Simulation summary

Within DFT (r2SCAN), Rh6IrCu [P4/mmm] is found to have an ε1 at 633 nm of -34 and an imaginary part of the dielectric function at 633 nm of 33.

Within r2SCAN+rVV10, F5H4N3O2S [P2_1/m] is found to have a nitrogen 2p occupation number per atom of 3.2, a band center ε_2p − E_VBM of occupied N states of -5.54 eV, a hydrogen 1s occupation number per atom of 0.4, a band center ε_1s − E_VBM of occupied H states of -7.11 eV, a sulfur 3p occupation number per atom of 1.3 and a band center ε_3p − E_VBM of occupied S states of -9.57 eV.

Al4Pd4Sc3 [Immm] was studied in DFT (r2SCAN), where its V/N equals 17.4 Å³/atom.

Within DFT (r2SCAN), Cu4PtZr [F-43m] is found to have an imaginary dielectric function ε2 (interband only) at 0.5 eV of 95, an imaginary dielectric function ε2 (interband only) at 0.75 eV of 64, an imaginary dielectric function ε2 (interband only) at 1 eV of 44, an imaginary dielectric function ε2 (interband only) at 1.25 eV of 19, an imaginary dielectric function ε2 (interband only) at 1.5 eV of 7.6 and an imaginary dielectric function ε2 (interband only) at 2 eV of 18.

C6H4AgN3O3 [P21/c] was studied in r2SCAN+rVV10, where its density of states effective mass of holes equals 14 m₀, its valence-band effective DOS at room temperature equals 1.3e+21 per cm³ and its splitting of the top two valence bands equals 0.00 eV.

Within DFT (r2SCAN), Li23Sr6 [Fm-3m] is found to have an imaginary dielectric function ε2 (interband only) at 3 eV of 0.72 and an imaginary dielectric function ε2 (interband only) at 5 eV of 0.60.

Within DFT (r2SCAN), Fe8W3Zr [P3m1] is found to have a theoretical E_gap of 0.00 eV.

Within DFT (r2SCAN), NaCaP3O9 [P-1] is found to have a Vzz(Na) of -0.97 ×10²¹ V/m², an EFG asymmetry parameter η at the Na site of 0.79, a magnitude of e²qQ/h at the Na site of 2.44 MHz, a maximum sodium nuclear quadrupole resonance (NQR) frequency of 1.34 MHz, a Vzz(Ca) of 2.20 ×10²¹ V/m² and an EFG asymmetry parameter η at the Ca site of 0.39.

DyRb2Se4Y [P2/m] was studied in r2SCAN+rVV10 (remark: 4f levels left out), where its E_above_hull equals 0.0 meV atom⁻¹ and its D_calc equals 5.10 g/cm^3.

S3Y4 [R-3m] was studied in r2SCAN+rVV10, where its density of states at the Fermi energy equals 0.36 per eV per atom.

Within DFT (r2SCAN), InSrZn2 [Pmma] is found to have a volume-normalised absorption cross-section of a small spherical particle in water over 400–700 nm of 17 μm²/μm³ and a volume-normalised absorption cross-section of a small spherical particle in water over 700–1350 nm of 5.3 μm²/μm³.

Within DFT (r2SCAN), AlNaSe2 [I4/mcm] is found to have a bandgap pressure coefficient αP of 118 meV/GPa, a theoretical band-gap deformation potential dE_g/d ln V of -3.61 eV, a theoretical direct-gap volume deformation potential aV of -4.11 eV and a bulk modulus (K) of 30.5 GPa.

CuCdCl4·4H2O [P-1] was studied in r2SCAN+rVV10, where its incompressibility equals 28 GPa.

C10H12MnN2O6 [C2/c] was studied in r2SCAN+rVV10, where its stiffness coefficient c44 equals 32.2 GPa, its stiffness coefficient c55 equals 4.2 GPa, its stiffness coefficient c66 equals 4.6 GPa, its stiffness coefficient c15 equals -1.3 GPa, its stiffness coefficient c25 equals -5.7 GPa and its stiffness coefficient c35 equals -7.6 GPa.

beta-SbO2 [C2/c] was studied in DFT (r2SCAN), where its theoretical direct-gap volume deformation potential aV equals -5.67 eV and its bulk modulus (K) equals 95.4 GPa. Experimentally, it has a bulk modulus of 105 GPa (powder, 296 K, synchrotron XRD in a diamond anvil cell).

Ge2Rh3Sr [Imma] was studied in DFT (r2SCAN), where its magnitude of e²qQ/h at the Ge site equals 40.2 MHz and its maximum germanium nuclear quadrupole resonance (NQR) frequency equals 6.48 MHz.

C30H36S4 [P-1] was studied in r2SCAN+rVV10, where its average net Bader charge per C atom equals -0.05 e, its average net Bader charge per H atom equals 0.02 e and its average net Bader charge per S atom equals 0.21 e.

B2Ca2O6Yb [C2/m] was studied in hybrid DFT (HSE06), where its theoretical E_gap equals 1.23 eV.

Within r2SCAN+U, CrCuMnO4 [Imma] is found to have a shear elastic modulus of 66.5 GPa, a Young modulus of 177 GPa, a Poisson coefficient of 0.33, a D_calc of 5.40 g/cm^3, a bulk modulus (K) of 176 GPa and a universal anisotropy index A^U of 0.36.

Ni4ScSi2 [P4_2/mnm] was studied in DFT (r2SCAN), where its volume-normalised absorption cross-section of a small spherical particle in water over 400–700 nm equals 20 μm²/μm³ and its volume-normalised absorption cross-section of a small spherical particle in water over 700–1350 nm equals 4.7 μm²/μm³.

Ag2S2O7 (silver(I) disulfate) [P-1] was studied in DFT (r2SCAN), where its stiffness coefficient c45 equals -2.0 GPa, its stiffness coefficient c46 equals 0.9 GPa and its stiffness coefficient c56 equals 2.1 GPa.

Within r2SCAN+U, Ca2CoNb2O8 [C2/c] is found to have a cobalt 3d occupation number per atom of 7.1, a band center ε_3d − E_VBM of occupied Co states of -2.49 eV, a niobium 4d occupation number per atom of 2.5, a band center ε_4d − E_VBM of occupied Nb states of -3.99 eV, an oxygen 2p occupation number per atom of 5.0 and a band center ε_2p − E_VBM of occupied O states of -2.66 eV.

Within DFT (r2SCAN), CdZnO2 [Pna21] is found to have an electron effective mass of 0.13 m₀.

Ca5F2N4Nb [Amm2] was studied in DFT (r2SCAN), where its stiffness coefficient c11 equals 128 GPa, its stiffness coefficient c12 equals 49.9 GPa, its stiffness coefficient c13 equals 23.1 GPa, its stiffness coefficient c22 equals 118 GPa, its stiffness coefficient c23 equals 41.3 GPa and its stiffness coefficient c33 equals 167 GPa.